Crystal	Space group	System	experiment	Functional	Remark	Result
CaRu2GeAs	I4mm	+1% biaxial strain in the (100) plane	-	r2SCAN+SOC	-	mean density of states in a window of roughly ±0.2 eV centred on EF 0.518 states/eV per atom; E_strained − E_unstrained 2.183 meV/atom; ⟨σ∥⟩ (tension positive) 1.896 GPa
GeMgSe3	R-3	-	-	LDA	-	mean density of states in a window of roughly ±0.2 eV centred on EF 0.101 states/eV per atom
HfNbF6	Fm-3m	-	-	SCAN+rVV10	doubtful: a missing or small moment may come from starting with too little spin, or none	mean density of states in a window of roughly ±0.2 eV centred on EF 1.306 states/eV per atom
Co2Ge2In	P-3m1	-	-	r²SCAN	-	mean density of states in a window of roughly ±0.2 eV centred on EF 0.341 states/eV per atom; direction-averaged Drude plasma frequency 3.569 eV; intraband plasma frequency ωp (E ∥ ab) 4.051 eV; c-axis Drude plasma frequency 2.323 eV; ρ0λ averaged over transport directions 18.71 10⁻¹⁶ Ω m²; in-plane ρ0 × λ (⊥ c) 14.63 10⁻¹⁶ Ω m²
MoPt2-type Pt2V	-	-	-	WC	-	mean density of states in a window of roughly ±0.2 eV centred on EF 0.697 states/eV per atom; average Fermi velocity 4.581 10⁵ m/s
Ti2Zn3Ga	Pmm2	-	-	r2SCAN+SOC	-	mean density of states in a window of roughly ±0.2 eV centred on EF 0.539 states/eV per atom
Co2Ge2Sn	P-3m1	-	-	GGA-PBEsol	-	mean density of states in a window of roughly ±0.2 eV centred on EF 0.567 states/eV per atom; modulus of rigidity (Hill average) 43.03 GPa; E_Hill 116.9 GPa; elastic stiffness constant C11 173.8 GPa; elastic stiffness constant C12 108.8 GPa; elastic stiffness constant C13 95.29 GPa
B2GaO6Sr	R-3	-	-	MVS	-	mean density of states in a window of roughly ±0.2 eV centred on EF 0.719 states/eV per atom
Sb2Al3P5	I-4m2	at 3 GPa	-	optB88-vdW	-	mean density of states in a window of roughly ±0.2 eV centred on EF 0.154 states/eV per atom
GaLa2Y	P4/mmm	using the La2YSn cell parameters	-	r2SCAN+SOC	doubtful	mean density of states in a window of roughly ±0.2 eV centred on EF 0.978 states/eV per atom
In	I4/mmm	-	-	HSE	doubtful: the k-mesh, or the interpolation on it, may be too coarse	mean density of states in a window of roughly ±0.2 eV centred on EF 0.381 states/eV per atom
InRh2Zn	Fm-3m	using the LiRh2In cell parameters	-	GGA-PBEsol	-	mean density of states in a window of roughly ±0.2 eV centred on EF 0.316 states/eV per atom
RuAl3	Cmcm	on the lattice of NiAl3	-	r2SCAN+SOC	-	mean density of states in a window of roughly ±0.2 eV centred on EF 0.349 states/eV per atom
AlMn2Pb	I4mm	-	-	LDA	-	mean density of states in a window of roughly ±0.2 eV centred on EF 0.719 states/eV per atom; average Fermi velocity 1.857 10⁵ m/s
Ge7Pb	I-42m	-	-	GFN1-xTB (tight binding)	-	mean density of states in a window of roughly ±0.2 eV centred on EF 0.038 states/eV per atom; modulus of rigidity (Hill average) 28.95 GPa; E_Hill 75.63 GPa; elastic stiffness constant C11 95.60 GPa; elastic stiffness constant C12 49.70 GPa; elastic stiffness constant C13 50.34 GPa
Sc2AlIn	Fm-3m	-	-	HSE	-	mean density of states in a window of roughly ±0.2 eV centred on EF 0.386 states/eV per atom; average Fermi velocity 4.162 10⁵ m/s; modulus of rigidity (Hill average) 31.88 GPa; E_Hill 83.96 GPa; elastic stiffness constant C11 85.95 GPa; elastic stiffness constant C12 71.68 GPa
RuSi	P2_1/c	-	-	GGA-PBEsol	-	mean density of states in a window of roughly ±0.2 eV centred on EF 0.537 states/eV per atom
BCu3La	Pm-3m	-	-	HSE	-	mean density of states in a window of roughly ±0.2 eV centred on EF 0.486 states/eV per atom
delta1-MoN	-	-	MoN (P63mc): shear modulus = 190 GPa (ultrasonic sound velocities)	GGA-PBEsol	-	mean density of states in a window of roughly ±0.2 eV centred on EF 0.532 states/eV per atom; average Fermi velocity 6.422 10⁵ m/s; modulus of rigidity (Hill average) 186.3 GPa; E_Hill 480.1 GPa; elastic stiffness constant C11 651.0 GPa; elastic stiffness constant C12 192.5 GPa
Au2CdSn	Pm	-	-	rMS-RPBEl	-	mean density of states in a window of roughly ±0.2 eV centred on EF 0.329 states/eV per atom; average Fermi velocity 9.352 10⁵ m/s
LaNi2Ga	P63/mmc	-	-	r2SCAN-L	-	mean density of states in a window of roughly ±0.2 eV centred on EF 0.709 states/eV per atom
PbGe3	P-4m2	on the lattice of SnGe3	-	OFR2	-	mean density of states in a window of roughly ±0.2 eV centred on EF 0.068 states/eV per atom
InSb2Sn	R-3m	-	-	PBEsol+SOC	doubtful	mean density of states in a window of roughly ±0.2 eV centred on EF 0.527 states/eV per atom
AlRh4Zn3	I4/mmm	-	-	GGA-PBEsol	-	mean density of states in a window of roughly ±0.2 eV centred on EF 0.412 states/eV per atom; modulus of rigidity (Hill average) 95.82 GPa; E_Hill 248.7 GPa; elastic stiffness constant C11 348.9 GPa; elastic stiffness constant C12 105.8 GPa; elastic stiffness constant C13 159.6 GPa